Computed values

SnCdSSe (space group Pm) (-1.5% biaxial strain in the (001) plane) was studied in rev-vdW-DF2, where its average volume per atom equals 24 Å^3/atom. Within TPSS, In₃NPAs (space group Cm) is found to have an average volume per atom of 23 Å^3/atom. Experimentally, TaYO4 (P2/c) has a volume of 12.21 Å³/atom (diffraction). Within MACE-MPA-0+D3(BJ) (machine-learned potential), M-type TaYO₄ is found to have an average volume per atom of 12 Å^3/atom. Within PET-OMat-S (machine-learned potential), ordered Ta₀.₅Nb₀.₅C (space group P-6) (under an applied pressure of 7.5 GPa) is found to have an average volume per atom of 12 Å^3/atom. In the lab, Ti (Im-3m) shows a volume of 17.68 Å³/atom (298 K, diffraction). Ti (space group Im-3m) was studied in GGA-PBE, where its average volume per atom equals 17 Å^3/atom. Experimentally, NiSi (Pnma) has a volume of 12.10 Å³/atom (diffraction). Within GGA-PBE, B2 NiSi is found to have an average volume per atom of 11 Å^3/atom. Within SevenNet-0 (machine-learned potential), ordered MoGe₀.₅Si₁.₅ (space group Amm2) (+1.6% uniaxial strain parallel to [100]) is found to have an average volume per atom of 14 Å^3/atom. ordered PtGe₀.₅Si₀.₅ (space group P2₁/m) was studied in SevenNet-l3i5 (machine-learned potential), where its average volume per atom equals 16 Å^3/atom. FeSi-type RuGe (under an applied pressure of 2 GPa) was studied in MACE-MPA-0 (machine-learned potential), where its average volume per atom equals 14 Å^3/atom. ordered In₀.₇₅Ga₀.₂₅P (space group P-43m) (-3.6% uniaxial strain parallel to [110]) was studied in PET-OMat-S (machine-learned potential), where its average volume per atom equals 24 Å^3/atom. Within GGA-PBE, RuB₄ (space group Pnnm) is found to have an average volume per atom of 8 Å^3/atom. As measured, Co (Fm-3m) has a volume of 11.13 Å³/atom (291 K, diffraction). Within GGA-PBEsol, fcc Co (magnetic moments reversed on every other (111) plane) is found to have an average volume per atom of 10 Å^3/atom. As measured, TlI (Cmcm) has a volume of 38.86 Å³/atom (diffraction). TlI (space group Cmcm) was studied in PET-MAD-S 1.6 (machine-learned potential), where its average volume per atom equals 40 Å^3/atom. ordered CdS₀.₅Se₀.₅ (space group Cm) (ordered Cm structure with 50% unlike-atom pairs) was studied in r2SCAN meta-GGA, where its average volume per atom equals 27 Å^3/atom. SrFe2ZrO6 (space group P4/mmm) (at 6 GPa) was studied in rigid-ion Morse (force field), where its average volume per atom equals 11 Å^3/atom. Within r2SCAN meta-GGA, WTa (space group Imma) is found to have an average volume per atom of 17 Å^3/atom. Experiment gives SnCaO3 (Pm-3m) a volume of 12.28 Å³/atom (diffraction). Within revPBE, cubic perovskite SnCaO₃ (space group Pm-3m) is found to have an average volume per atom of 14 Å^3/atom. Within GFN1-xTB (tight binding), SnSi₂ (space group P3m1) is found to have an average volume per atom of 25 Å^3/atom. ordered W₀.₂₅Mo₀.₇₅Te₂ (space group Pmm2) (+1% uniaxial strain parallel to [100]) was studied in rev-vdW-DF2, where its average volume per atom equals 26 Å^3/atom. Within GGA-PBEsol, ordered Zr₀.₅Ti₀.₅O₂ (space group R-3m) (under an applied pressure of 3 GPa) is found to have an average volume per atom of 10 Å^3/atom. V₂Ti₃N₅ (space group R-3m) (under an applied pressure of 15 GPa) was studied in GFN1-xTB (tight binding), where its average volume per atom equals 8 Å^3/atom. Within PBE+D3(BJ), Sn₆CuAg₅ (space group P-3m1) is found to have an average volume per atom of 22 Å^3/atom. BiSbTe₃ (space group C2) was studied in PET-MAD-S 1.6 (machine-learned potential) (remark: doubtful: it relaxed to a cell whose proportions differ from the given one's by over 8%), where its average volume per atom equals 37 Å^3/atom. Al3As2Sb (space group I-4m2) (-0.75% uniaxial strain along [001]) was studied in r2SCAN meta-GGA, where its average volume per atom equals 25 Å^3/atom.